Simulation summary

When PbCdTe2 (R-3m) is calculated with PBEsol (remark: without LO-TO splitting), the highest zone-center phonon is 112 cm⁻¹.
We ran r²SCAN on AgTa (Cmmm) (remark: without LO-TO splitting) and found that its highest zone-center phonon is 163 cm⁻¹.
We ran PBEsol on AgCu2Al (R-3m) (at 8 GPa) and found that its density of states within about 0.2 eV of the Fermi level is 0.267 states/eV per atom.
When Ti2NbHfO8 (C222) is calculated with PBE, the magnetic moment is 0.1 μB per atom.
When ordered Ge0.5Si0.5O2 (P6_3mc) is calculated with HSE06@PBE, the theoretical band gap is 6.3 eV.
When Ga5AlN3Sb3 (Pm) is calculated with revPBE (remark: doubtful: it includes the strain energy of another functional's geometry), the formation energy is 0.0 eV per atom.
We ran LDA on VTiNb2Se8 (C2/m) (+1.5% equibiaxial strain in (001)) and found that its density of states within about 0.4 eV of the Fermi level is 0.660 states/eV per atom, its spin polarisation near the Fermi level is 19.10 % and its largest spin moment on one atom is 1.072 μB.
We ran PBEsol on TiN (Fm-3m) (fixed HfN cell) and found that its mean distance to the nearest neighbour is 2.248 Å and its mean distance from the Ti site to its 6 nearest neighbours is 2.248 Å.
We ran PET-OMat-S+D3(BJ) (machine-learned potential) on CaMg2AsBi (P3m1) and found that its elastic constant C44 is 33.69 GPa.
When Au2Cs2I3Cl3 (Fmm2) is calculated with BLYP+D3, the volume is 40 Å³ per atom.
We ran EAM (force field) on Mo2W (P-3m1) (uniaxial [0001] strain of -1.5%) and found that its volume is 16 Å³ per atom.
When SrRuO3 (I4/mcm) (+2.25% biaxial strain in the (001) plane) is calculated with PET-OMat-S (machine-learned potential), the volume is 13 Å³ per atom. In experiments on unstrained SrRuO3 (Pnma), the volume is 12.08 Å³/atom (diffraction).